We ran PBEsol on Ag2SiTe3 (space group P21/c) and found that its mean atomic volume is 27.9 A^3/atom.
When tetragonal Ag$_{4}$Rb$_{2}$KCsTe$_{4}$ (space group I4mm, no. 107) is calculated with HLE16 (remark: doubtful), the hole conductivity effective mass (directional harmonic mean) is 0.857 mₑ.
When orthorhombic V$_{5}$Sc (space group Cmmm, no. 65) is calculated with PET-OMAD-S (machine-learned potential), the lowest optical-branch frequency at the BZ center (negative for an imaginary mode) is 122.4 cm-1.
When Ag2TlPBr6 (space group R-3) is calculated with MACE-MPA-0 (machine-learned potential), the mean atomic volume is 33.3 A^3/atom.
We ran r²SCAN+D3(BJ) on Sn3ZnO4 (space group Amm2) and found that its hole conductivity effective mass (directional harmonic mean) is 0.710 mₑ.
We ran vdW-DF2 on BaCaMo2O8 (space group I-4) and found that its shear sound speed (polycrystalline) is 2.497 km s⁻¹ and its Debye temperature derived from elastic moduli is 331.0 K.
We ran B1WC on GaAl3As3Sb (space group P3m1) (+2.4% biaxial strain in the (0001) plane) and found that its mean atomic volume is 24.9 A^3/atom.
In experiments on SnS2 (P-3m1), the highest zone-centre phonon is 339 cm⁻¹ (single crystal, room-temperature far-infrared reflectivity). When 1T-tin disulfide is calculated with CHGNet 0.3.0+D3(BJ) (machine-learned potential) (remark: without LO-TO splitting), the top zone-centre optical mode is 271 cm-1.
We ran PBEsol on cubic AlNiGe (space group F$\bar{4}$3m, no. 216) (+0.8% [110] uniaxial strain) (remark: without LO-TO splitting) and found that its top zone-centre optical mode is 294 cm-1.
We ran PET-OMat-S (machine-learned potential) on monoclinic Ca$_{2}$N$_{2}$H (space group C2/c, no. 15) and found that its mean atomic volume is 15.0 A^3/atom.
When MoPt (space group Pmma) is calculated with LDA, the DOS within ~0.2 eV of E$_{F}$ is 0.732 states/eV per atom and the average electron speed at the Fermi level is 3.799 10⁵ m/s.
When monoclinic CaSrBa$_{2}$Te$_{4}$ (space group P2/m, no. 10) is calculated with HSE06, the theoretical VBM–CBM gap is 2.27 eV.
When orthorhombic GaIn$_{4}$AsP$_{4}$ (space group Imm2, no. 44) is calculated with r²SCAN+D3(BJ), the effective mass of electrons is 0.07 mₑ.
We ran HSE06 on rhombohedral Al$_{2}$In$_{3}$AsSb$_{4}$ (space group R3m, no. 160) and found that its theoretical VBM–CBM gap is 0.34 eV.
When Hf2VTiN4 (space group Pmm2) is calculated with HSE06 (remark: doubtful: it includes the strain energy of another functional's geometry), the formation enthalpy is -1.70 eV/atom.
In experiments on Cr3B4 (Immm), the volume is 8.20 Å³/atom (diffraction). We ran SevenNet-l3i5 (machine-learned potential) on Cr3B4 (space group Immm) and found that its mean atomic volume is 8.0 A^3/atom.